Computed values

[DSH] Sn₂BaTe₃ (space group #164): calculated lowest direct band-gap energy E_dir = 1.078 eV
[DFT-HSE06] Na2Pb2S3 (space group C2/m), -0.75% uniaxial strain along [001]: calculated lowest direct band-gap energy E_dir = 2.079 eV
[WC] tristrontium diarsenide (Sr₃As₂) (space group #164), in the unit cell of Ca₃As₂: calculated lowest direct band-gap energy E_dir = 1.010 eV
[MN15-L] geikielite (magnesium metatitanate): calculated lowest direct band-gap energy E_dir = 4.577 eV [observed: band gap 3.7 eV (geikielite)]
[HSE06+D3(BJ)] BiSb₃S₄Te₂ (space group #8), +2% [010] uniaxial strain: calculated lowest direct band-gap energy E_dir = 0.924 eV
[HISS] Ag2HgGeTeSSe2 (space group P1): calculated lowest direct band-gap energy E_dir = 0.966 eV
[DFT-HSE06] ZnMg₄O₅ (space group #87), +1.5% biaxial strain in (100), no Poisson relaxation: calculated lowest direct band-gap energy E_dir = 5.415 eV
[DFT-r2SCAN] CdCu₂GeSSe₃ (space group #8), at a pressure of 3 GPa: calculated lowest direct band-gap energy E_dir = 0.436 eV
[r2SCANh] ferroelectric lithium metatantalate, at a pressure of 10 GPa: calculated lowest direct band-gap energy E_dir = 5.445 eV [observed: LiTaO3 (R3c) at ambient pressure: smallest direct gap 4.9 eV (298 K)]
[HLE16] Ba₃P₂O₈ (space group #166): calculated lowest direct band-gap energy E_dir = 6.258 eV
[DD-r2SCANH] AgRb₂F₃ (space group #71): calculated lowest direct band-gap energy E_dir = 6.831 eV
[GW (G₀W₀@r2SCAN)] AlIn₃SbAs₃ (space group #25), in the unit cell of In₃AlSbP₃: calculated lowest direct band-gap energy E_dir = 1.204 eV
[DFT-HSE06] As₂STeSe (space group #10): calculated lowest direct band-gap energy E_dir = 0.809 eV
[WC] In₂ZnSiO₆ (space group #146): calculated lowest direct band-gap energy E_dir = 1.866 eV
[DFT-r2SCAN] ScPO4 (space group Cmmm): calculated lowest direct band-gap energy E_dir = 1.811 eV
[HISS] TiLu₂O₅ (space group #63): calculated lowest direct band-gap energy E_dir = 5.626 eV
[DFT-PBEsol] LuCN2F (space group Cmcm): calculated lowest direct band-gap energy E_dir = 2.827 eV
[DFT-r2SCAN] MgGeN2 (space group R-3m), -2% biaxial strain in the (10-10) plane: calculated lowest direct band-gap energy E_dir = 3.722 eV [observed: MgGeN2 (Pna21): band gap 4.28 eV (film, optical transmittance)]
[PBE0] AlPdZrLi (space group #216): calculated lowest direct band-gap energy E_dir = 2.103 eV
[AM05] low cristobalite (silicon dioxide), +3% strain along [001], no Poisson relaxation: calculated lowest direct band-gap energy E_dir = 5.708 eV [observed: unstrained SiO2 (P42/mnm): optical gap 8.75 eV (single crystal, 290 K, optical absorption threshold)]
[GW (G₀W₀@r2SCAN)] magnesium carbodiimide (MgCN₂) (space group #166): calculated lowest direct band-gap energy E_dir = 6.742 eV
[HISS] Cd₃Sr₂O₅ (space group #71) (remark: doubtful): calculated lowest direct band-gap energy E_dir = 2.699 eV
[DFT-HSE06] LuRb₃Br₆ (space group #148): calculated lowest direct band-gap energy E_dir = 5.582 eV
[DFT (LDA)] 2H-tungsten(IV) selenide, shear strain of +4.5% between the [11-20] and [0001] directions: calculated lowest direct band-gap energy E_dir = 1.489 eV [observed: WSe2 (P63/mmc): smallest direct gap 1.69 eV (as the energy of the A exciton, extrapolated to 0 K, by reflectance contrast spectroscopy, on a flake 20 nm thick)]
[vdW-DF-C09] AuHgRbS₂ (space group #67) (remark: doubtful: it relaxed to a cell whose proportions differ from the given one's by over 8%): calculated lowest direct band-gap energy E_dir = 1.416 eV
[DFT-r2SCAN] ZnSr₂BaSi₂O₈ (space group #164), -2.25% biaxial strain in (11-20), no Poisson relaxation: calculated lowest direct band-gap energy E_dir = 5.820 eV
[DD-RSH-CAM] CdBa₄Te₅ (space group #139), in the unit cell of Ba₄SrTe₅: calculated lowest direct band-gap energy E_dir = 1.660 eV
[DFT-HSE06] In₂BiSbTe₆ (space group #6): calculated lowest direct band-gap energy E_dir = 0.637 eV
[DFT-r2SCAN] TaLuN₂O (space group #42): calculated lowest direct band-gap energy E_dir = 2.202 eV
[DD-r2SCANH] hexagonal InGaO3 (space group P63/mmc), -2.25% uniaxial strain along [11-20]: calculated lowest direct band-gap energy E_dir = 4.660 eV [observed: unstrained InGaO3 (β-Ga2O3 type, C2/m): band gap 3.3 eV (approximate)]
[DFT-HSE06] PdF4 (space group Fdd2), +0.8% biaxial strain in the (001) plane: calculated lowest direct band-gap energy E_dir = 2.968 eV
[PBEsol+D3(BJ)] Ba6Se3TeS2 (space group C2/m), -3% biaxial strain in the (001) plane, other dimensions held: calculated lowest direct band-gap energy E_dir = 1.533 eV